1. Rb2Li3InS4 in P4_222: DFT-PBEsol E_form -1.20 eV atom⁻¹
2. rocksalt PbTe(2 1 0) surface: r2SCAN+rVV10 specific surface energy 0.43 J m⁻²
3. aluminum-doped GeO2 with a dopant concentration of 10^15 cm⁻³, annealed at 950 °C after growth at 950 °C, an anion share of 1 and a hydrogen partial pressure of 10^0 bar: HSE (33% exact exchange) with charged-cell correction (remark: hydrogen from H2 or its compound with the anion, whichever gives it the lower chemical potential) E_A − E_V 0.692 eV
4. GaP–33% GaAs solid solution with 10^17.5 cm⁻³ Be doping, grown at 900 °C (anion share 0.4): our DFT code (r2SCAN) decimal logarithm of the hole number density per cubic centimetre 17.45, log10 of the solubility limit in cm⁻³ 20.28, supersaturation (μ − μ_sat) -1.19 eV
5. half-Heusler ThRhSb: DFT-HSE06 calculated bandgap energy 1.19 eV
6. beta-LiPb: DFT-r2SCAN V/N 22.2 Å^3/atom [experiment: volume 21.84 Å³/atom (diffraction)]
7. Pt7Rh2Te8 in R-3m: r2SCAN+rVV10 net magnetization 0.00 μB per atom
8. CuGaCl4 in P-42c: DFT-r2SCAN V/N 24.9 Å^3/atom [experiment: volume 24.90 Å³/atom (288 K, diffraction)]
9. CsLiH2 in P4/mmm: DFT-r2SCAN E_form -0.19 eV atom⁻¹
10. NbO2Br in Pbcm: r2SCAN+rVV10 mass density 4.91 g cm⁻³, energy relative to competing phases -11 meV per atom, atomisation energy per atom 5.86 eV atom⁻¹
11. LaIr2Al2(1 0 3) surface in P4/nmm: DFT-r2SCAN WF 3.92 eV
12. CaBi2O6 in P-31m: DFT-HSE06 calculated bandgap energy 2.66 eV
13. Si: the Si(001) surface with 1 As, 1 P and 4 H added, structure 2d3df6: our DFT code (PBEsol) total energy change from the initial state -4.08 eV
14. KIr2BeB in I4mm: DFT-r2SCAN mass density 7.89 g cm⁻³, energy relative to competing phases 127 meV per atom, atomisation energy per atom 5.29 eV atom⁻¹, electronic DOS g(E_F) 0.22 per eV per atom
15. three-coordinate oxygen vacancy neighboring strontium in HfO2 at a relative chemical potential Δμ(O) of −3 eV: VASP (PBEsol, Makov-Payne) thermal trap depth of the first electron 0.977 eV, first-electron lattice relaxation energy E_rel 0.970 eV, effective electron correlation energy U 0.812 eV, binding energy 1.79 eV
16. LaCuSn(10-12) surface in P6_3/mmc: DFT-r2SCAN (remark: on (10−12), nearest to Cu) CH4 dissociated-state energy with the fragments next to each other (r2SCAN meta-GGA) -0.31 eV
17. NiIr3 in Pm-3m: DFT-r2SCAN mass density 19.48 g cm⁻³, energy relative to competing phases 80 meV per atom, atomisation energy per atom 6.44 eV atom⁻¹, electronic DOS g(E_F) 0.90 per eV per atom
18. CsKTl2Cl4 in I4mm, ion: Cl, by: vacancy, directions: 3: r2SCAN+rVV10 (on a learned potential's structures, which DFT didn't relax again where its forces were small, with any size correction from that potential's own relaxations) migration barrier E_m for 3D Cl diffusion by the vacancy mechanism 0.17 eV
19. CuI in P4/nmm: r2SCAN+D4 V/N 26.5 Å^3/atom [experiment: CuI (F-43m): volume 27.74 Å³/atom (diffraction)]
20. HfSiS in P4/nmm: r2SCAN+rVV10 calculated bandgap energy 0.00 eV [experiment: band gap 0 eV (PbFCl-type tetragonal, metallic, no gap)]
21. Σ7(21-30) GB in Ru with co-segregated B and Be: DFT-PBE separation work 5.14 J m⁻², grain boundary segregation energy -1.90 eV per solute, strengthening/embrittling energy (positive if embrittling) -0.244 eV per solute, segregation energy of the least strongly bound solute atom -1.78 eV
22. KTa2Se4 in P-6m2: DFT-PBE E_form -0.99 eV atom⁻¹
23. AFI-BPO4 (420 K, 7 bar): PBE-D3(BJ) lattice energy relative to the quartz form 3.35 kJ/mol per T
24. TlMg2H2F7 in Amm2: DFT-HSE06 calculated bandgap energy 5.28 eV
25. ThTe(2 1 1) surface in Pm-3m: DFT-r2SCAN specific surface energy 1.01 J m⁻²
26. MgSc2S4 thiospinel, hydrogen interstitial (H_i): the study of a defect (r2SCAN, against HSE06's band edges) E_form (mid-gap Fermi level, growth conditions favoring the defect) 1.42 eV
27. palladium deposited at 0.3 monolayers per second on the (100) face of palladium at 430 K and +2% strain: DFT-PBE terrace migration barrier 0.750 eV, step-down barrier E_down 0.844 eV
28. Cs2SnO3 in Cmcm: DD-r2SCANH with spin-orbit coupling lowest direct band-to-band transition energy minus band gap in DD-r2SCANH 0.00 eV
29. Na2Ti8Os5Rh4 in I4/mmm: r2SCAN+rVV10 E_form -0.68 eV atom⁻¹
30. CaPt3B(1 1 1) surface in Pm-3m: r2SCAN+rVV10 (remark: perhaps lowered by a distortion) specific surface energy 1.25 J m⁻²
31. K2ZnGe2O6 in C222_1: DFT-r2SCAN E_form -1.91 eV atom⁻¹
32. ThCu2Sn in P63/mmc: DFT-r2SCAN V/N 19.9 Å^3/atom